CoCuAl in I4mm (-1.5% uniaxial strain along [100]) was studied in DFT (r2SCAN), where its volume per atom equals 12 Å³/atom.
tetragonal RaCrS$_{2}$ in #129 (+1.5% biaxial strain in the (001) plane) was studied in DFT (PBEsol), where its volume per atom equals 25 Å³/atom.
trigonal TiV$_{3}$In$_{2}$Ge$_{2}$ in #156 was studied in DFT (PBEsol), where its volume per atom equals 17 Å³/atom.
Within PET-OMAD-S (machine-learned potential), cubic Ir$_{7}$Sn in #225 is found to have a volume per atom of 15 Å³/atom.
Within MACE-MPA-0 (machine-learned potential), monoclinic Sr$_{2}$CaGa$_{2}$As$_{4}$ in #12 is found to have a volume per atom of 26 Å³/atom.
Within PET-OMAD-S (machine-learned potential), Si5C2Ge3 in R3m is found to have a volume per atom of 16 Å³/atom.
Within hybrid DFT (HSE06), orthorhombic Rb$_{2}$Li$_{2}$ZrSe$_{4}$ in #21 is found to have a volume per atom of 31 Å³/atom.
Within DFT (PBEsol), cubic SrPbO$_{3}$ in #221 is found to have a volume per atom of 15 Å³/atom. In the lab, SrPbO3 (Pnma) shows a volume of 14.54 Å³/atom (diffraction).